Within DFT-PBEsol, a Sn atom occupying a Ti lattice site (Sn_{Ti}) in geikielite (MgTiO₃) (space group R-3, #148) (1-in-8 replacement) is found to have a calculated maximum gap around the Fermi energy of 3.612 eV and a calculated occupied-unoccupied gap of 3.612 eV. In experiments on undoped MgTiO3 (geikielite, R-3), the band gap is 3.7 eV.
monoclinic Ga₅SiP₂As₃Sb (space group Cm, #8) (distant dopant pair) was studied in OFR2, where its calculated maximum gap around the Fermi energy equals 0.428 eV and its calculated occupied-unoccupied gap equals 0.000 eV.
A neutral Ar interstitial in MgH4O2Br2 (space group C2/m) (27-atom cell) was studied in DSH, where its calculated maximum gap around the Fermi energy equals 7.799 eV and its calculated occupied-unoccupied gap equals 7.799 eV.
Within r²SCAN+D4, Se substituting for Br in RbZn2BO3Br2 (space group R32) (1 in 8) (remark: doubtful: the run may have ended in a false, metastable or unconverged electronic or spin state) is found to have a calculated maximum gap around the Fermi energy of 3.296 eV and a calculated occupied-unoccupied gap of 0.000 eV. As measured, undoped RbZn2BO3Br2 (R32) has an optical gap of 5.79 eV (UV absorption edge).
Neutral antisite Cl on the Li sublattice (Cl_{Li}) in orthorhombic ordered Rb₀.₅Li₀.₅Cl (space group Cmcm, #63) (48-atom supercell) was studied in hybrid DFT (HSE06) (remark: doubtful), where its calculated maximum gap around the Fermi energy equals 3.231 eV.
Within hybrid DFT (HSE06), a neutral Zr vacancy (V_{Zr}) in orthorhombic Sc₂PbZrO₆ (space group Pmn2₁, #31) (40-atom supercell) is found to have a calculated maximum gap around the Fermi energy of 2.138 eV and a calculated occupied-unoccupied gap of 2.138 eV.
A Sr atom occupying a Mg lattice site (Sr_{Mg}) in rhombohedral MgVI₄ (space group R-3m, #166) (1-in-4 replacement) was studied in DD-r²SCANH, where its calculated maximum gap around the Fermi energy equals 4.397 eV, its calculated occupied-unoccupied gap equals 4.397 eV, its total spin magnetic moment of the cell equals 12 Bohr magnetons and its max. atomic spin moment m_s equals 2.716 Bohr magnetons.
A Zn atom occupying a Ga lattice site (Zn_{Ga}) in tetragonal Ag₂GaBO₄ (space group I-4, #82) (1-in-5 replacement) was studied in DD-r²SCANH (remark: doubtful: a hybrid seldom loses a moment, so this one has probably kept a false state from its start), where its calculated maximum gap around the Fermi energy equals 2.223 eV, its calculated occupied-unoccupied gap equals 0.000 eV, its total spin magnetic moment of the cell equals 0.000 Bohr magnetons and its max. atomic spin moment m_s equals 0.000 Bohr magnetons.
Within hybrid DFT (HSE06), a Si atom occupying a Bi lattice site (Si_{Bi}) in orthorhombic K₂AuBi (space group Cmcm, #63) (1-in-8 replacement) is found to have a calculated maximum gap around the Fermi energy of 0.646 eV, a calculated occupied-unoccupied gap of 0.646 eV, a total spin magnetic moment of the cell of 1 Bohr magnetons and a max. atomic spin moment m_s of 0.216 Bohr magnetons.
hexagonal ordered W₀.₅Mo₀.₅S₀.₅Se₁.₅ (space group P-6m2, #187) was studied in GFN1-xTB (tight binding) (remark: doubtful: it relaxed to a cell whose proportions differ from the given one's by over 8%), where its calculated maximum gap around the Fermi energy equals 1.104 eV and its calculated occupied-unoccupied gap equals 1.104 eV.
A Pb atom occupying a Ga lattice site (Pb_{Ga}) (next to 3 As and 1 P) in triclinic ordered In₀.₂₅Ga₀.₇₅P₀.₂₅As₀.₇₅ (space group P1, #1) (1-in-12 replacement) was studied in hybrid DFT (HSE06), where its calculated maximum gap around the Fermi energy equals 0.471 eV and its calculated occupied-unoccupied gap equals 0.000 eV.
Within DFT-PBEsol, neutral antisite S on the Se sublattice (S_{Se}) (site 2 of 2) in monoclinic ordered CdS₀.₅Se₀.₅ (space group Cm, #8) (32-atom supercell) is found to have a calculated maximum gap around the Fermi energy of 0.759 eV and a calculated occupied-unoccupied gap of 0.759 eV.
orthorhombic Ga₂AlSb₃ (space group Cmc2₁, #36) was studied in r²SCAN+D3(BJ), where its calculated maximum gap around the Fermi energy equals 0.766 eV and its calculated occupied-unoccupied gap equals 0.766 eV.
Within HISS+SOC, CdHg2ZnTe4 (space group P-4m2) is found to have a calculated maximum gap around the Fermi energy of 0.755 eV and a calculated occupied-unoccupied gap of 0.755 eV.
Within DD-r²SCANH, a neutral Cs vacancy (V_{Cs}) in orthorhombic ordered Cs₀.₅Rb₀.₅C (space group Pnma, #62) (32-atom supercell) is found to have a calculated maximum gap around the Fermi energy of 4.809 eV, a calculated occupied-unoccupied gap of 0.125 eV, a total spin magnetic moment of the cell of 1 Bohr magnetons and a max. atomic spin moment m_s of 0.150 Bohr magnetons.
A Cl atom occupying a Se lattice site (Cl_{Se}) (next to 2 Mn) in orthorhombic CsGdMnSe₃ (space group Cmcm, #63) (1-in-18 replacement) was studied in hybrid DFT (HSE06) (remark: not the ground state), where its calculated maximum gap around the Fermi energy equals 1.719 eV, its total spin magnetic moment of the cell equals 71 Bohr magnetons and its max. atomic spin moment m_s equals 6.886 Bohr magnetons.
Within hybrid DFT (HSE06), BeZn5S3Se3 (space group Cm) is found to have a calculated maximum gap around the Fermi energy of 2.905 eV and a calculated occupied-unoccupied gap of 2.905 eV.
Within GAM, a neutral Te vacancy (site 2 of 4) in HgZn2SeTe2 (space group Pm) (24-atom cell) is found to have a calculated maximum gap around the Fermi energy of 0.450 eV and a calculated occupied-unoccupied gap of 0.450 eV.
Within GW (G0W0 from r²SCAN), α-cristobalite GeO₂ is found to have a calculated maximum gap around the Fermi energy of 6.347 eV and a calculated occupied-unoccupied gap of 6.347 eV. In the lab, GeO2 (rutile, P42/mnm) shows a band gap of 4.68 eV (10 K, optical absorption).
Within DD-RSH-CAM, monoclinic ordered Zn₂Sn₀.₅Ge₀.₅O₄ (space group C2/m, #12) is found to have a calculated maximum gap around the Fermi energy of 4.663 eV and a calculated occupied-unoccupied gap of 4.663 eV.
Within hybrid DFT (HSE06), a Sb atom occupying an As lattice site (Sb_{As}) in wurtzite GaAs (space group P6₃mc, #186) (1-in-24 replacement) is found to have a calculated maximum gap around the Fermi energy of 1.255 eV and a calculated occupied-unoccupied gap of 1.255 eV. Experimentally, undoped GaAs (phase not stated) has a band gap of 1.4 eV (cesiated surface).
Within DD-r²SCANH, cubic ZnO₂ (space group Pa-3, #205) is found to have a calculated maximum gap around the Fermi energy of 5.609 eV and a calculated occupied-unoccupied gap of 5.609 eV. Measurements on ZnO2 (Pa-3) find a band gap of 4.5 eV (nanostructure, optical measurement).
orthorhombic Al₂B₃N₅ (space group Imm2, #44) was studied in hybrid DFT (HSE06), where its calculated maximum gap around the Fermi energy equals 4.416 eV and its calculated occupied-unoccupied gap equals 4.416 eV.
Within hybrid DFT (HSE06), BaSrMnO4 (space group I4mm) is found to have a calculated maximum gap around the Fermi energy of 2.070 eV, a calculated occupied-unoccupied gap of 2.070 eV and a max. atomic spin moment m_s of 2.745 Bohr magnetons.
Within DFT (r2SCAN), an As atom occupying a Te lattice site (As_{Te}) (next to 3 Ba, 2 Ca and 1 Sr) in monoclinic ordered Ba₀.₅Sr₀.₂₅Ca₀.₂₅Te (space group P2/m, #10) (6.25% As substitution) is found to have a calculated maximum gap around the Fermi energy of 1.274 eV and a calculated occupied-unoccupied gap of 0.372 eV.
Within DSH, an Au atom occupying an In lattice site (Au_{In}) (site 2 of 2) in 3R-InSe (1-in-14 replacement) (remark: doubtful) is found to have a calculated maximum gap around the Fermi energy of 1.036 eV. When undoped InSe (γ, R3m) is measured, the band gap is 1.29 eV.
Within hybrid DFT (HSE06), Se substituting for O (site 2 of 3) in Sr2SnO4 (space group P42/ncm) (1 in 16) is found to have a calculated maximum gap around the Fermi energy of 3.006 eV and a calculated occupied-unoccupied gap of 3.006 eV. In the lab, undoped Sr2SnO4 (Cmce) shows an optical gap of 4.6 eV (roughly, at an unstated temperature, by optical absorption).
trigonal Li₂BaMnV₂O₈ (space group P-3, #147) was studied in DFT (LDA), where its calculated maximum gap around the Fermi energy equals 1.331 eV and its calculated occupied-unoccupied gap equals 1.331 eV.
Within vdW-DF2, monoclinic Na₂CS₃ (space group C2/c, #15) is found to have a calculated maximum gap around the Fermi energy of 1.187 eV and a calculated occupied-unoccupied gap of 1.187 eV.
Within HSE06+D3(BJ), hexagonal SnW₂MoS₈ (space group P-6m2, #187) is found to have a calculated maximum gap around the Fermi energy of 0.490 eV and a calculated occupied-unoccupied gap of 0.490 eV.
trigonal La₂PbI₂ (space group P-3m1, #164) was studied in HSE06+D3(BJ), where its calculated maximum gap around the Fermi energy equals 0.329 eV and its calculated occupied-unoccupied gap equals 0.329 eV.
Within hybrid DFT (HSE06), a neutral Na vacancy (V_{Na}) in tetragonal ordered Rb₀.₅Na₀.₅MgBi (space group P4mm, #99) (24-atom supercell) is found to have a calculated maximum gap around the Fermi energy of 0.564 eV, a calculated occupied-unoccupied gap of 0.000 eV and a max. atomic spin moment m_s of 0.102 Bohr magnetons.